First-principles data

Q: What does HSEsol give for Ca5Ag12CdTe12 [P-1]?
A: The volume is 26.3 Å^3/atom.

Task: estimate the r²SCAN result for LaNdWO6 [I4_1cd, tetragonal].
Answer: volume 14.7 Å^3/atom

Q: What does r2SCAN+U give for triclinic CaCdMn$_{11}$Al$_7$Si$_{11}$O$_{44}$(AsO$_4$) [P1]?
A: The volume is 10.1 Å^3/atom.

Q: What does r2SCAN+rVV10 give for hexagonal K$_2$Ba$_3$Sb$_3$ [P6$_3$/mcm]?
A: The volume is 41.7 Å^3/atom.

Measurements on HfGeTe4 (Cmc21) find a volume of 29.03 Å³/atom (290 K, diffraction).
Q: What does r2SCAN+rVV10 give for HfGeTe4 [Cmc21]?
A: The volume is 29.7 Å^3/atom.

Task: estimate the HSE06 result for Ag2CuTaS4 [P-42m].
Answer: volume 26.4 Å^3/atom

Task: estimate the r²SCAN result for tetragonal USiSe [I4/mmm].
Answer: volume 21.7 Å^3/atom

Task: estimate the r²SCAN result for rhombohedral La$_3$Cu$_5$ [R-3m].
Answer: volume 22.1 Å^3/atom